Q: What does rVV10 give for AlB5N5P (space group P3m1)?
A: The electronic density of states near the Fermi level (within about 0.4 eV) is 0.160 states/eV per atom.

Q: What does PBE give for Y2CoGa8 (space group P4/mmm) ([001] axis strained uniaxially by +2%)?
A: The lattice parameter along the a axis is 4.226 Å, the length of lattice vector c is 11.37 Å, the mass density is 6.496 g/cm3, the ⟨dNN⟩ is 2.759 Å, the shortest Ga nearest-neighbour distance is 2.484 Å and the largest Ga–ligand distance in the first coordination shell is 3.067 Å.
Experimentally, unstrained Y2CoGa8 (tetragonal Ho2CoGa8 type, P4/mmm) has a = 4.249, c = 11.053 Å (powder XRD).

Q: What does rigid-ion Morse (force field) give for tetragonal SrZrO3 (space group I4/mcm)?
A: The cell volume per atom is 14.1 Å³ per atom.
As measured, SrZrO3 (Pnma) has a volume of 13.79 Å³/atom (diffraction).

Task: estimate the PBEsol result for Pb3SnNb2O9 (space group P4/mmm) (lattice parameters set to Pb3SnTi2O9 values).
Answer: electronic density of states near the Fermi level (within about 0.4 eV) 0.268 states/eV per atom

Q: What does MACE-MPA-0 (machine-learned potential) give for K2TaNbO6 (space group P4/mmm) (at 10 GPa)?
A: The cell volume per atom is 12.5 Å³ per atom.

Task: estimate the PET-OMAD-S (machine-learned potential) result for Ge5SnN8 (space group Pm).
Answer: E_form -0.10 eV per atom

Q: What does rev-vdW-DF2 give for SnSeTe (space group P63mc) (on the lattice of MoSeTe)?
A: The electronic density of states near the Fermi level (within about 0.2 eV) is 0.680 states/eV per atom.

Q: What does PBE give for indium(III) antimonide (space group Pmmn) ([100] axis strained uniaxially by -2.25%)?
A: The electronic density of states near the Fermi level (within about 0.2 eV) is 0.412 states/eV per atom.